HSE06 run on CaIn2Te4 [I422] finished: theoretical smallest direct gap = 1.66 eV
r2SCAN0 run on Li₂CO₃ [Cm, #8] finished: theoretical smallest direct gap = 8.54 eV, crystallographic density Dx = 2.23 g cm⁻³, formation energy ΔEcp relative to the most competing phases = 25 meV/atom; vs experiment: Li2CO3 (C2/c): optical gap = 7.5 eV (roughly, between 7.1 and 7.6 eV by the onset's assumed shape, at 295 K, by reflection electron energy loss spectroscopy), density = 2.111 g/cm³ (298 K)
HSE06 run on In₂AgLiPo₄ [I4̄, #82] finished: theoretical smallest direct gap = 0.59 eV
HSE06 run on AlPS4 [I222] finished: theoretical smallest direct gap = 3.75 eV
r2SCANh run on CaZn2N2 [P-3m1] finished: theoretical smallest direct gap = 1.81 eV, crystallographic density Dx = 5.41 g cm⁻³, formation energy ΔEcp relative to the most competing phases = -101 meV/atom; vs experiment: band gap = 1.9 eV (crystalline CaZn2N2, powder, 300 K, optical absorption)
HSE06 run on SrZrN2 [I-42d] finished: theoretical smallest direct gap = 3.40 eV
HSE06 run on CsC2N3 [Imm2] finished: theoretical smallest direct gap = 5.40 eV
HSEsol run on antiperovskite Mg₃AsN [Pm3̄m, #221] finished: theoretical smallest direct gap = 2.29 eV, crystallographic density Dx = 3.68 g cm⁻³, formation energy ΔEcp relative to the most competing phases = -68 meV/atom